First-principles data

Task: estimate the r²SCAN result for Mn$_{2}$Co$_{4}$SbAs in R$\bar{3}$m, No. 166.
Answer: calculated bandgap 0.00 eV

Q: What does HSE give for LaVO$_{4}$ in Cmcm, No. 63?
A: The calculated bandgap is 4.74 eV.
In experiments on LaVO4 (P21/c), the optical gap is 3.4 eV (roughly, from a Tauc plot that assumes an indirect gap, at room temperature, by diffuse reflectance, on a polycrystal).

Task: estimate the r²SCANh result for Li$_{2}$BeCl$_{4}$ in I$\bar{4}$2m, No. 121.
Answer: calculated bandgap 7.65 eV

Task: estimate the r²SCAN+U result for FrMnF$_{6}$ in Pbca, No. 61.
Answer: calculated bandgap 0.42 eV

Task: estimate the r²SCAN result for TiWBe$_{4}$B$_{4}$ in Cmmm, No. 65.
Answer: calculated bandgap 0.00 eV

Q: What does HSE give for SeBr$_{2}$ in R$\bar{3}$, No. 148?
A: The calculated bandgap is 2.47 eV.

Q: What does HSE give for CsPb2Br5 in Cmmm?
A: The calculated bandgap is 2.58 eV.
When CsPb2Br5 (tetragonal layered, I4/mcm) is measured, the optical gap is 3.4 eV (single crystal, UV-vis absorption).

Task: estimate the r²SCAN+rVV10 result for MgBeI$_{4}$ in I$\bar{4}$2m, No. 121.
Answer: calculated bandgap 3.86 eV